Relaxed structures from a DFT study of Mn on Mg's site in MgO (Fm-3m)

They can include metastable forms and reference structures, such as a clean host or a free molecule. Learned potentials proposed many of the starting structures, and made any amorphous part.

A periodic cell (Mg38MnO39, charge +3, net moment 2 μB), relaxed in HSE06:
78
Lattice="-6.306 4.204 6.306 -6.306 -6.306 4.204 6.306 4.204 6.306" pbc="T T T"
O 0.001 -0.001 1.932
O -2.096 -2.098 2.091
Mg -2.117 -0.002 2.116
Mg -4.191 -4.184 4.205
O -4.223 -2.108 4.202
Mg -2.109 -2.104 4.198
Mg -4.2 0.007 4.204
O -2.083 -0.005 4.192
O -4.21 2.109 4.205
Mg -2.103 2.099 4.199
O 0.002 2.079 4.197
Mg 2.109 2.1 4.192
Mg 0.006 0.001 4.253
Mg -6.302 -4.19 6.322
O -4.21 -4.213 6.291
O -6.305 -2.126 6.287
Mg -4.199 -2.109 6.307
O -2.085 -2.103 6.308
Mg -6.298 -0.06 6.302
O -4.218 0.005 6.298
Mg -2.109 -0.002 6.311
O 0.004 -0.015 6.326
Mg -4.183 2.078 6.304
O -2.109 2.116 6.301
Mg -0.002 2.096 6.309
O 2.112 2.115 6.306
O -6.305 2.268 6.299
Mg -2.054 4.201 6.305
O 0 4.202 6.302
O 4.37 4.203 6.305
O -8.413 -2.106 8.419
Mg -6.297 -2.111 8.399
O -4.194 -2.105 8.421
Mg -2.123 -2.103 8.384
Mg -8.406 -0.002 8.396
O -6.307 0.003 8.383
Mg -4.197 0 8.4
O -2.092 -0.009 8.411
Mg -0.006 0.019 8.394
Mg -6.299 2.08 8.415
O -4.212 2.107 8.394
Mg -2.11 2.099 8.406
O -0.001 2.097 8.424
Mg 2.102 2.098 8.408
Mg -4.181 4.2 8.426
O -2.109 4.204 8.386
Mg -0.006 4.208 8.408
O 2.11 4.203 8.388
O -10.675 -2.104 10.504
Mg -4.252 -2.103 10.501
O -0.003 -0.171 10.509
O -8.419 -0.018 10.499
Mg -6.303 0.001 10.498
O -4.197 -0.018 10.506
Mg -2.124 0.021 10.504
O -6.307 2.115 10.483
Mg -4.195 2.1 10.492
O -2.084 2.095 10.508
Mg -0.003 2.155 10.505
O -4.217 4.201 10.503
Mg -2.105 4.208 10.501
O 0.002 4.224 10.519
O -2.093 6.312 10.512
Mg -0.001 6.289 10.486
Mg -8.414 -0.002 12.612
O -6.306 0.02 12.611
Mg -4.2 -0.001 12.608
O -2.094 -0.011 12.603
Mg -6.308 2.101 12.557
O -4.218 2.1 12.614
Mg -2.101 2.093 12.604
Mg -4.193 4.2 12.61
O -2.078 4.209 12.603
Mg -2.117 6.284 12.602
Mg -4.186 2.1 14.691
O -4.209 4.196 14.716
O -6.305 2.099 14.877
Mn -6.305 2.101 16.812
